First-principles data

Sb2SSeTe (No. 11) / HSE06+D3(BJ) / volume: 26.8 Å³/atom
MgYAlSn$_{2}$ (No. 156) / r²SCAN+SOC / volume: 26.2 Å³/atom
La$_{2}$W$_{4}$Pb$_{3}$SiC$_{2}$ (No. 107) / r²SCAN / density of states within about 0.4 eV of the Fermi level: 0.525 states/eV per atom / highest zone-centre vibration of the computed cell: 661.4 cm⁻¹
BiNbO4 (C2/c), +1% biaxial strain in the (001) plane / r²SCAN / lowest optical phonon at the zone centre (negative if imaginary): 61.77 cm⁻¹
LaYPS (R3m) / r²SCAN / volume: 24.3 Å³/atom
β-Ga$_{2}$O$_{3}$ (No. 12), -2.4% uniaxial strain along [100] / GLLB-SC / calculated smallest direct gap: 4.630 eV; vs experimental value: unstrained Ga2O3 (β, monoclinic, C2/m): smallest direct gap 4.76 eV
SiGe$_{7}$ (No. 115), -1% uniaxial strain along [110] / r²SCAN / energy relative to the unstrained cell: 0.761 meV/atom / uniaxial stress, positive in tension: -1.081 GPa
KSrRhF$_{6}$ (No. 149) / HSE06 / calculated band gap: 4.51 eV
Cs5AuSOSe (P4mm) / r²SCAN (remark: doubtful: the cell and its end members may not have kept one structure) / energy of mixing from Cs5AuO2Se and Cs5AuS2Se in the P4/mmm structure: -5.625 meV/atom
Rh$_{2}$In$_{2}$Sn (No. 164) / r²SCAN / lowest optical phonon at the zone centre (negative if imaginary): 110.4 cm⁻¹
delafossite CuInO2 (R-3m), +1% uniaxial strain along [0001], other dimensions held / GW (G₀W₀@PBEsol) / calculated smallest direct gap: 1.832 eV
Ba$_{3}$B$_{2}$Sn$_{3}$O$_{12}$ (No. 189) / SevenNet-0 (machine-learned potential) / bulk modulus: 123 GPa
KGaS$_{2}$ (No. 15) / PET-OMAD-S (machine-learned potential) / volume: 26.2 Å³/atom
L12 TiAl$_{3}$ (No. 221), +1% biaxial strain in the (001) plane, other dimensions held / r²SCAN (remark: without LO-TO splitting) / top optical phonon: 350 cm-1
MgZn2Se3 (I-4m2) / WC / energy of formation: -0.84 eV/atom
SrCaPt$_{2}$Ge$_{2}$Si$_{4}$ (No. 38) / HISS / volume: 18.5 Å³/atom
BaCaH$_{2}$O$_{2}$At$_{2}$ (No. 8) / PET-MAD-S 1.6 (machine-learned potential) / bulk modulus: 20 GPa
Ga$_{3}$Al$_{3}$P$_{4}$Bi$_{2}$ (No. 25) / PBEsol / lowest optical phonon at the zone centre (negative if imaginary): 19.16 cm⁻¹ / mean lattice thermal conductivity at 300 K: 11.91 W/(m K) / mean lattice thermal conductivity at 300 K with a single isotope of each element: 11.98 W/(m K)
MgAg$_{2}$SiS$_{4}$ (No. 82) / PBEsol / elastic Debye temperature: 259.5 K
V$_{2}$Os (No. 164) / r²SCAN / volume: 13.3 Å³/atom
Au$_{2}$InGaSe$_{4}$ (No. 82) / r²SCAN / energy of formation: -0.38 eV/atom
Tl$_{2}$SeI$_{4}$ (No. 139) / PBEsol / energy of formation: -0.50 eV/atom
Ti$_{3}$NbW$_{2}$Al$_{2}$ (No. 107) / r²SCAN / energy of formation: -0.28 eV/atom
YZr$_{4}$O$_{9}$ (No. 1), at 10 GPa / MS-PBEl / calculated band gap: 0.00 eV
GaAl$_{3}$N$_{2}$As$_{2}$ (No. 8) / HSEsol (remark: doubtful) / calculated smallest direct gap: 0.692 eV
SnS2 (I-42d) / SevenNet-0 (machine-learned potential) / energy of formation: -0.31 eV/atom; vs experimental value: SnS2 (P-3m1): formation enthalpy -36.7 kcal/mol, or -0.53 eV/atom (298 K)
PtCu (No. 129) / HSE06 (remark: doubtful: the k-mesh, or the interpolation on it, may be too coarse) / density of states within about 0.2 eV of the Fermi level: 0.331 states/eV per atom / mean Fermi velocity: 9.767 10⁵ m/s
Hg$_{4}$BeSe$_{4}$Te (No. 44) / r²SCAN / density: 7.457 g/cm³ / mean distance to the nearest neighbour: 2.590 Å / lattice constant a: 4.220 Å / lattice constant b: 4.259 Å / lattice constant c: 31.10 Å / mean distance from the Be site to its 4 nearest neighbours: 2.432 Å
BaS3 (Aea2), +2.4% uniaxial strain along [010] / r²SCAN / volume: 28.7 Å³/atom; vs experimental value: unstrained BaS3 (P21212): volume 24.16 Å³/atom (diffraction)
Zn2GeTe4 (I-42m), +1.5% uniaxial strain along [100] / HSE06 / lattice constant c: 11.47 Å / density: 5.366 g/cm³ / mean distance to the nearest neighbour: 2.619 Å / shortest distance from Zn to its first shell of neighbours: 2.669 Å / longest distance from Zn to its first shell of neighbours: 2.671 Å / mean transverse strain: -0.397 %
SnH$_{4}$ (No. 15) / r²SCAN+D3(BJ)-ATM / volume: 15.2 Å³/atom
CoPt$_{5}$ (No. 189) / SevenNet-0 (machine-learned potential) / shear modulus (Hill average): 41.93 GPa / Young's modulus (Hill average): 118.6 GPa / elastic constant C11: 287.8 GPa / elastic constant C12: 210.3 GPa / elastic constant C13: 188.7 GPa / elastic constant C33: 326.9 GPa